First-principles data

crystal	symmetry	system	method	result	experiment
BrCdF$_2$Rb	P4mm	-	r²SCAN	a-axis length 4.246 angstrom; length of lattice vector c 6.763 angstrom; crystallographic density D$_x$ 4.300 g/cm^3; ⟨d$_{NN}$⟩ 2.418 angstrom; average distance from Br to the nearest atom 2.591 angstrom	-
BrH$_4$K$_5$	Immm	-	r²SCANh	theoretical direct gap E$_g$,dir 4.685 eV	-
BaIr	R$\bar{3}$m	-	HSE06	theoretical band gap 0.00 eV	-
I$_2$Sn	C2/m	-	LDA	theoretical direct gap E$_g$,dir 1.474 eV	I2Sn (layered 2H-PbI2 type (1T) monolayer, P-3m1): band gap = 2.9 eV (monolayer, film, scanning tunnelling spectroscopy)
scheelite-type CaO$_4$Se	-	-	PET-OMAD-S (machine-learned potential)	elastic stiffness coefficient c$_{44}$ 39.07 GPa; max. Γ phonon freq. (computed cell) 838.4 cm^-1; Voigt-Reuss-Hill Poisson ratio ν$_{VRH}$ 0.281; polycrystalline longitudinal elastic wave velocity v$_l$ 5.820 km/s; aggregate shear-wave velocity V$_S$ 3.213 km/s; elastic-constant Debye temperature T$_D$ 462.0 K	-
ordered LiMg$_{0.5}$Hg$_{0.5}$N	R3m	-	BEEF-vdW	B$_0$ 82 GPa	-
InGa4N3As2	R3m	-	r²SCAN	softest optical mode frequency at q = 0 (negative if unstable) 41.64 cm^-1	-
Au$_3$Cu$_5$	Cmmm	3 GPa	PET-MAD-S 1.6 (machine-learned potential)	softest optical mode frequency at q = 0 (negative if unstable) 63.81 cm^-1	-
S$_2$Ta	R$\bar{3}$m	[11$\bar{2}$0]–[1$\bar{1}$00] shear strain: +4.5%	r²SCAN+D3(BJ)	electronic density of states near the Fermi level (within about 0.2 eV) 0.493 states/eV per atom; Fermi velocity averaged over the Fermi surface 5.491 10⁵ m/s; elastic strain energy 7.777 meV/atom; shear stress τ 2.887 GPa	-
B$_2$CoLa$_2$NiRh$_4$	I4/mmm	-	PBEsol+SOC	electronic density of states near the Fermi level (within about 0.2 eV) 0.394 states/eV per atom; maximum local spin moment 0.527 μ_B; magnitude of the largest atomic orbital magnetic moment 0.058 μ_B	-
In$_2$LiPt	Fm$\bar{3}$m	-	r²SCAN+rVV10	formation energy from the elements -0.59 eV atom⁻¹	-
AgBa$_2$CCu	P4/mmm	-	r²SCAN	electronic density of states near the Fermi level (within about 0.2 eV) 0.431 states/eV per atom; direction-averaged Drude plasma frequency 2.868 eV; ω$_p$ (basal plane) 2.513 eV; free-carrier plasma energy in the c direction 3.470 eV; directionally averaged resistivity–mean free path product 28.12 10⁻¹⁶ Ω m²; in-plane ρλ product 36.93 10⁻¹⁶ Ω m²	-